Compound, Symmetry, System, Theory, Remark, Result, observed
wurtzite ZnS (11-20), "P6₃mc, No. 186", 3.8 Å thick film, WC, -, electron affinity 3.1 eV, ZnS (phase not stated): electron affinity = 3.8 eV
Ga5P3As2, I-4m2, "(100) surface, 5.9 Å film", MACE-MPA-0+D3(BJ) (machine-learned potential), -, surface energy 0.9 J/m², -
ScGe₂SbTe₅, "P3m1, No. 156", "Hf dopant on a Sc site (Hf_Sc), substituted fraction x = 1/4", revPBE, doubtful: it includes the strain energy of another functional's geometry, substitution energy 1.4 eV, -
Mn2STe, R3m, "(11-20) surface, 4.2 Å film", PBE, -, surface energy 0.3 J/m², -
wurtzite ZnO (10-10), "P6₃mc, No. 186", 8.4 Å thick film, PBEsol, -, electron affinity 4.9 eV, electron affinity = 4.6 eV ((10-10) face)
Co₃Ga (0001), "P6₃/mmc, No. 194", 6.1 Å thick film, PBEsol, -, surface energy 1.9 J/m², -
open-framework Si (Si24), -, "neutral monovacancy (V_Si) (site 3 of 3), 36 atoms/cell", r²SCAN, -, calculated gap between filled and empty levels 0.073 eV, -
WN, "P6₃mc, No. 186", -, r²SCAN, -, density of states within about 0.4 eV of the Fermi level 0.633 states/eV per atom, -
CaCd2Sb2, P-3m1, "(10-11) surface, 14.2 Å film", HSE06@PBE, -, electron affinity 3.6 eV, -
cotunnite-type CaH₂, -, -, RPBE, doubtful: it includes the strain energy of another functional's geometry, formation energy -0.5 eV per atom, formation enthalpy = -181.5 kJ/mol (orthorhombic)
Ag₆AsPS₈, "Pm, No. 6", -, PBE+D3(BJ), -, mean electron effective mass 0.18 electron masses, -
SnSi4C5, P3m1, "Ga substituting for Si (site 1 of 4), 1 in 16", PBEsol, -, lattice constant a 3.175 Å; lattice constant c 13.14 Å; change in volume per atom 0.587 %, -
siderite (FeCO₃), -, "B dopant on a C site (B_C), 25% B substitution", PBEsol, -, density of states within about 0.4 eV of the Fermi level 0.614 states/eV per atom; spin polarisation near the Fermi level -99.07 %; net spin moment of the cell 17 μB; largest spin moment on one atom 3.798 μB, -
Si₂CGe (11-20), "P3m1, No. 156", 6.8 Å thick film, PBE, -, electron affinity 4.3 eV, -
ordered AlP₀.₅As₀.₅ (11-20), "R3m, No. 160", 9.9 Å thick film, PBE+D3, doubtful: it includes the strain energy of another functional's geometry, surface energy 1.0 J/m², -
Zr₃S₄Se₂, -, "neutral vacancy on the Se sublattice (V_Se) in a sheet, 27 atoms per supercell, pure elements as reference", LDA, doubtful: it includes the strain energy of another functional's geometry, formation energy 2.5 eV, -